crystal  symmetry  case  theory  remark  result  measured
Pb₂SSe  R3̄m, no. 166  -  PET-OMat-S (machine-learned potential)  -  shear modulus (Hill average) 24.33 GPa; Young's modulus (Hill average) 62.45 GPa; elastic constant C11 79.25 GPa; elastic constant C12 27.02 GPa; elastic constant C13 38.20 GPa; elastic constant C33 66.77 GPa  -
intermetallic ReMnAl₂Sn₂  P4̄m2, no. 115  -  GGA-PBEsol  -  energy of formation -0.03 eV/atom  -
hafnium tantalum silicide (HfTa₂Si₆)  C222, no. 21  (010) in-plane biaxial strain of +0.8%  SCAN  -  calculated band gap 0.00 eV  -
scandium gallium aluminum oxide (Sc₂GaAlO₆)  Cm, no. 8  ε_[100] = +1.5%, uniaxial  GGA-PBEsol  doubtful  hole mass (harmonic mean over directions) 2.063 m_e  -
wurtzite ZnS  P6₃mc, no. 186  -  rev-vdW-DF2  -  energy of formation -0.92 eV/atom  ZnS (sphalerite, F-43m): formation enthalpy = -206 kJ/mol, or -1.068 eV/atom (298 K)
delta-WN  -  -  LDA  -  volume 10.0 Å³/atom  volume = 10.23 Å³/atom (diffraction)
Li4CuAsF3  P6/mmm  +2.25% uniaxial strain along [0001], other dimensions held  GGA-PBEsol  doubtful  uniaxial stress, positive in tension 2.158 GPa  -
ThSi2  Fm-3m  -  LDA  -  energy of formation 0.21 eV/atom  ThSi2 (phase not stated): formation enthalpy = -0.603 eV/atom (298 K)
cobalt silver aluminum arsenide (Co₂Ag₂AlAs)  P3m1, no. 156  -  GGA-PBE  -  density of states within about 0.2 eV of the Fermi level 0.737 states/eV per atom; spin polarisation near the Fermi level -11.12 %  -
rubidium indium scandium selenide (Rb₂InScSe₄)  I4̄2m, no. 121  -  LDA  -  energy of formation -1.20 eV/atom  -
CdAlS₂Cl  P2/m, no. 10  -  GGA-PBE  -  calculated band gap 1.28 eV  -
Ca₂BVO₆  R3, no. 146  -  rev-vdW-DF2  doubtful: it includes the strain energy of another functional's geometry  energy of formation -2.81 eV/atom  -